Calculated properties

MgHg2ZnSe4 (Aem2) by DFT-PBEsol => energy relative to the I-42m order 2.305 meV/atom
fluorite-type platinum dialuminide, +2% uniaxial strain along [111] by DFT-r2SCAN => lattice constant a 5.915 Å, density 7.997 g/cm³, mean distance to the nearest neighbour 2.555 Å, shortest distance from Pt to its first shell of neighbours 2.555 Å, longest distance from Pt to its first shell of neighbours 2.581 Å, mean transverse strain -0.657 %; vs lab value: unstrained PtAl2 (Fm-3m): a = 5.91 Å (diffraction); unstrained PtAl2 (Fm-3m): density 7.963 g/cm³ (X-ray)
Heusler FeCo2Ge, -1% biaxial strain in the (001) plane by CHGNet 0.3.0 (machine-learned potential) => energy relative to the unstrained cell -0.093 meV/atom, mean in-plane stress, positive in tension 0.120 GPa
B19 TiAu (Pmma), at 2.5 GPa by OFR2 => density of states within about 0.2 eV of the Fermi level 0.688 states/eV per atom, mean Fermi velocity 3.612 10⁵ m/s, spin polarisation near the Fermi level 36.30 %, largest spin moment on one atom 0.755 μB; vs lab value: TiAu (orthorhombic Pmma) at ambient pressure: ordered moment 0.15 μB (for Ti, neutron diffraction)